Computed values

Compound & Symmetry & Case & Theory & Remark & Result & experiment \\
\hline
MgCd2Zn5Se8 & P3m1 & - & SCAN0 & - & computed band gap 2.92 eV & - \\
InGaN2 & P3m1 & -1% uniaxial strain along [0001] & GFN1-xTB (tight binding) & without LO-TO splitting & top optical phonon 472 cm-1 & - \\
Pb3Zr2SnO9 & P3m1 & - & r2SCAN meta-GGA & - & mean electron mass 0.37 m_e & - \\
Ti3IrCo2 & P4/mmm & - & DFT (PBEsol) & - & lowest optical phonon at the zone centre (negative if imaginary) 84.28 cm⁻¹ & - \\
Mg4PdCu & I422 & - & r2SCAN meta-GGA & - & lowest optical phonon at the zone centre (negative if imaginary) 122.0 cm⁻¹ & - \\
Lu5C & R-3m & - & DFT (PBEsol) & - & bulk modulus 57 GPa & - \\
SrCu2SiSSe3 & P1 & - & DFT (PBEsol) & - & lowest optical phonon at the zone centre (negative if imaginary) 29.47 cm⁻¹ & - \\
La4PtIn3 & Pmm2 & - & DFT (PBEsol) & - & energy of formation -0.59 eV/atom & - \\
ReNi8 & I4/mmm & - & PBEsol+DMFT & - & computed band gap 0.00 eV & - \\
BaPb3O4 & I4mm & +0.75% uniaxial strain along [100] & r2SCAN meta-GGA & - & lowest optical phonon at the zone centre (negative if imaginary) 59.95 cm⁻¹; mean electronic relative permittivity 5.387; long-wavelength refractive index (mean over directions) 2.321 & - \\
MoW2AlN4 & P3m1 & - & PET-OMat-S (machine-learned potential) & without LO-TO splitting & top optical phonon 903 cm-1 & - \\
Cs6Te2SeS & P3 & - & DFT (PBEsol) & - & hole mass (harmonic mean over directions) 1.177 m_e; shear modulus (Hill average) 6.39 GPa; Young's modulus (Hill average) 16.58 GPa; elastic constant C11 21.48 GPa; elastic constant C12 10.50 GPa & - \\
hexagonal sodium phosphide & P6_3/mmc & - & BLYP & - & volume 24.4 Å³/atom & volume 23.32 Å³/atom (165 K, diffraction) \\
Mg4GeS2O3 & Cm & - & r2SCAN meta-GGA & - & density 3.082 g/cm³; mean distance to the nearest neighbour 2.046 Å; lattice constant a 11.52 Å; lattice constant b 4.805 Å; lattice constant c 6.699 Å; β of the conventional cell 125.0 ° & - \\
IrNiCu & I4mm & - & DFT (PBEsol) & - & volume 12.1 Å³/atom & - \\
YScIn2N4 & R3m & -1% uniaxial strain along [0001] & DFT (PBEsol) & - & energy relative to the unstrained cell 1.214 meV/atom; uniaxial stress, positive in tension -3.004 GPa & - \\
In4PAsSb2 & P3m1 & - & HSE06 hybrid DFT & - & energy of formation -0.23 eV/atom & - \\
MgZn6S7 & R3m & - & HSE06 hybrid DFT & - & computed smallest direct gap 3.419 eV & - \\
LiTlZrF6 & P312 & -3% biaxial strain in the (0001) plane & r2SCAN meta-GGA & - & lowest optical phonon at the zone centre (negative if imaginary) 49.40 cm⁻¹; mean electronic relative permittivity 2.331; long-wavelength refractive index (mean over directions) 1.527; birefringence (extraordinary less ordinary index) 0.031 & - \\
Mg5ZnS2Te4 & P3m1 & +2.4% biaxial strain in the (0001) plane & HSE06 hybrid DFT & - & computed smallest direct gap 2.546 eV; energy relative to the unstrained cell 8.183 meV/atom; mean in-plane stress, positive in tension 1.828 GPa & - \\
YRuSi & P4/nmm & - & HSE06 hybrid DFT & - & volume 19.1 Å³/atom & - \\
Rb3ClBr2 & P-3m1 & - & rSCAN & - & energy of formation -2.08 eV/atom & - \\
Fe4RuIrAl6 & I4/mmm & - & r2SCAN meta-GGA & doubtful & shear modulus (Hill average) 42.64 GPa; Young's modulus (Hill average) 117.1 GPa; highest zone-centre vibration of the computed cell 401.4 cm⁻¹; Poisson's ratio (Hill average) 0.373; longitudinal speed of sound in a polycrystal 5.337 km/s; transverse speed of sound in a polycrystal 2.398 km/s & - \\
BaPdLi2 & R-3m & on the lattice of BaPdAg2 & PET-MAD-S 1.6 (machine-learned potential) & - & lowest optical phonon at the zone centre (negative if imaginary) 12.26 cm⁻¹ & - \\